Computed values

According to r2SCAN-L, Y2OsPt3Si4 (P-4m2) (-2.4% biaxial strain in the (001) plane) has a calculated band gap of 0.00 eV.

At the MACE-MPA-0 (machine-learned potential) level, CsMnFeCl6 (P-31m) shows a transverse elastic wave velocity in the polycrystal of 1.602 km/s and an elastic Debye temperature θD of 167.5 K.

At the WC level, CoNi5 (Cmmm) shows a net magnetic moment μ of 0.83 Bohr magnetons per atom.

According to HSE06, Sc5Ag4Al (P4/mmm) has an enthalpy of formation of -0.34 eV atom⁻¹.

At the PBEsol level, LaPdO4 (P-1) shows an enthalpy of formation of -1.54 eV atom⁻¹.

At the PBEsol level, ordered Hf0.75Ti0.25P (P-6m2) (P-6m2 order with 50% unlike pairs) shows a cell volume per atom of 16.9 Å^3/atom.

According to HLE16, AlPSnS (P3m1) has an electron band mass of 0.32 m₀.

At the SevenNet-l3i5 (machine-learned potential) level, La4NiPt3Sn2 (Cm) (-1% biaxial strain in the (010) plane) (remark: doubtful: it relaxed to a cell whose proportions differ from the given one's by over 8%) shows a strain-induced change in total energy of 1.217 meV per atom and a mean biaxial stress (tension positive) of -0.776 GPa.

According to PBEsol, Cr2Ru3Rh3Hg4 (Pmmm) (on the lattice of Cr2Ru3Rh3Zn4) has an electronic DOS in a window of about ±0.4 eV centered on the Fermi energy of 0.964 states/eV per atom, a spin polarization around the Fermi energy of 30.57 % and a largest local spin magnetic moment μ_spin of 1.276 μ_B.

According to r2SCAN, CaZnSn4 (Immm) has an enthalpy of formation of -0.17 eV atom⁻¹.

According to r2SCAN, wurtzite InP (P63mc) (-1.6% biaxial strain in the (10-10) plane) has a calculated minimum direct band gap of 1.189 eV. In the lab, InP (P63mc) shows a band gap of 1.42 eV (nanostructure, 300 K, photoluminescence).

According to r2SCAN+D3(BJ)-ATM+SOC, MgCdGe (F-43m) (+0.75% uniaxial strain along [111]) has a strain-induced change in total energy of 0.373 meV per atom and a stress along the uniaxial loading direction (positive for tension) of 0.735 GPa.

At the MACE-MPA-0 (machine-learned potential) level, VAu2 (P6/mmm) (remark: not the ground state) shows a lowest zone-centre optic mode frequency (negative when imaginary) of -34.69 1/cm.

At the PBEsol level, Ba3ScAlO6 (Cmcm) shows a cell volume per atom of 15.4 Å^3/atom.

At the PBEsol level, B7NP6 (I-4m2) shows an electron band mass of 0.32 m₀.

At the PBEsol level, cubic BaZrO3 (Pm-3m) shows a Hill-averaged shear modulus GH of 98.02 GPa, an E_VRH of 245.0 GPa, a second-order elastic constant C11 of 323.8 GPa, a second-order elastic constant C12 of 82.64 GPa and a second-order elastic constant C44 of 85.31 GPa. In the lab, it shows a shear modulus of 103 GPa and a Young's modulus of 240.5 GPa (polycrystal, 96% dense, 298 K).